DFT results

Within PET-OMat-S (machine-learned potential), tetragonal ScCd<sub>2</sub>NbO<sub>6</sub> (scandium cadmium niobium oxide) (#123) (remark: without LO-TO splitting) is found to have a highest optical phonon frequency at Γ of 751 cm⁻¹. hexagonal La<sub>2</sub>AlAs<sub>3</sub> (lanthanum aluminum arsenide) (#187) was studied in PET-MAD-S 1.6 (machine-learned potential) (remark: without LO-TO splitting), where its highest optical phonon frequency at Γ equals 254 cm⁻¹. trigonal Au-Co-Ag-Sn compound Au<sub>4</sub>CoAgSn<sub>6</sub> (#156) was studied in PET-OMat-S (machine-learned potential) (remark: without LO-TO splitting), where its highest optical phonon frequency at Γ equals 219 cm⁻¹. B1-MoN was studied in PET-OMat-S (machine-learned potential) (remark: without LO-TO splitting), where its highest optical phonon frequency at Γ equals 209 cm⁻¹. WMoS2Se2 (P-6m2) (+1.5% biaxial strain in the (0001) plane) was studied in GFN1-xTB (tight binding) (remark: doubtful: it relaxed to a cell whose proportions differ from the given one's by over 8%; without LO-TO splitting), where its highest optical phonon frequency at Γ equals 390 cm⁻¹. Experimentally, unstrained CdIn2Te4 (I-42m) has a highest zone-centre phonon of 169 cm⁻¹ (infrared reflectivity). defect chalcopyrite CdIn<sub>2</sub>Te<sub>4</sub> (+1.6% uniaxial deformation along [001]) was studied in DFT-r2SCAN (remark: without LO-TO splitting), where its highest optical phonon frequency at Γ equals 172 cm⁻¹. Within DFT-PBEsol, cubic WO<sub>3</sub> (tungsten oxide) (#221) (-3% uniaxial deformation along [110]) (remark: without LO-TO splitting) is found to have a highest optical phonon frequency at Γ of 628 cm⁻¹. Within PET-OMat-S (machine-learned potential), orthorhombic Hf<sub>2</sub>ZrMoO<sub>8</sub> (hafnium zirconium molybdenum oxide) (#25) (remark: without LO-TO splitting) is found to have a highest optical phonon frequency at Γ of 653 cm⁻¹. trigonal Pb<sub>2</sub>SeTe (#156) (in the unit cell of Hg<sub>2</sub>SeTe) was studied in PET-OMat-S (machine-learned potential) (remark: without LO-TO splitting), where its highest optical phonon frequency at Γ equals 131 cm⁻¹. Within PET-OMat-S (machine-learned potential), Co2Ni2SiGe (Pm) (remark: without LO-TO splitting) is found to have a highest optical phonon frequency at Γ of 387 cm⁻¹. Within r2SCAN+rVV10, HfSi2GeO8 (Pm) (remark: without LO-TO splitting) is found to have a highest optical phonon frequency at Γ of 1065 cm⁻¹. trigonal Ga<sub>6</sub>PN<sub>5</sub> (#157) ((0001) biaxial strain, ε = +1.5%) was studied in DFT-PBEsol (remark: without LO-TO splitting), where its highest optical phonon frequency at Γ equals 626 cm⁻¹. As measured, unstrained SnO2 (rutile, P42/mnm) has a highest zone-centre phonon of 779.5 cm⁻¹ (powder, 80 K, Raman spectroscopy). Within DFT-PBE, rutile SnO<sub>2</sub> (#136) ((001) plane strained biaxially by +1.5%, remaining dimensions unchanged) (remark: without LO-TO splitting) is found to have a highest optical phonon frequency at Γ of 672 cm⁻¹. In experiments on unstrained GaN (P63mc), the highest zone-centre phonon is 692 cm⁻¹ (300 K, inelastic x-ray scattering). Within DFT-PBEsol, GaN (gallium nitride) (-2.4% uniaxial deformation along [1-100]) (remark: without LO-TO splitting) is found to have a highest optical phonon frequency at Γ of 684 cm⁻¹. Within DFT-PBE, trigonal MgZnO<sub>2</sub> (magnesium zinc oxide) (#156) (-1% uniaxial deformation along [0001]) (remark: without LO-TO splitting) is found to have a highest optical phonon frequency at Γ of 517 cm⁻¹. YPtSb (F-43m) was studied in DFT-PBEsol (remark: without LO-TO splitting), where its highest optical phonon frequency at Γ equals 185 cm⁻¹. rhombohedral LaGaO<sub>3</sub> ((0001) biaxial strain, ε = -1.2%) was studied in PET-OMAD-S+D3(BJ) (machine-learned potential) (remark: without LO-TO splitting), where its highest optical phonon frequency at Γ equals 719 cm⁻¹. monoclinic SnGeTe<sub>2</sub> (#8) was studied in DFT-PBE (remark: without LO-TO splitting), where its highest optical phonon frequency at Γ equals 146 cm⁻¹. tetragonal TiZrN<sub>2</sub> (titanium zirconium nitride) (#123) (under 2 GPa pressure) was studied in DFT-PBE (remark: without LO-TO splitting), where its highest optical phonon frequency at Γ equals 562 cm⁻¹. Within MACE-MPA-0 (machine-learned potential), cubic Mo-Co compound Mo<sub>2</sub>Co (#225) (remark: without LO-TO splitting) is found to have a highest optical phonon frequency at Γ of 160 cm⁻¹. cubic MgLa<sub>2</sub>S<sub>4</sub> (magnesium lanthanum sulfide) (#227) (under 3 GPa pressure) was studied in DFT-PBEsol (remark: without LO-TO splitting), where its highest optical phonon frequency at Γ equals 319 cm⁻¹. Within DFT-PBEsol, BaSe3 (P-421m) (+1.5% uniaxial strain along [100]) (remark: without LO-TO splitting) is found to have a highest optical phonon frequency at Γ of 243 cm⁻¹. cubic ScPb<sub>2</sub>BiO<sub>6</sub> (scandium lead bismuth oxide) (#225) was studied in DFT-PBE (remark: without LO-TO splitting), where its highest optical phonon frequency at Γ equals 718 cm⁻¹. Within MACE-MPA-0 (machine-learned potential), Hg5Se4Te (I-4m2) (+1% uniaxial strain along [001]) (remark: without LO-TO splitting) is found to have a highest optical phonon frequency at Γ of 154 cm⁻¹.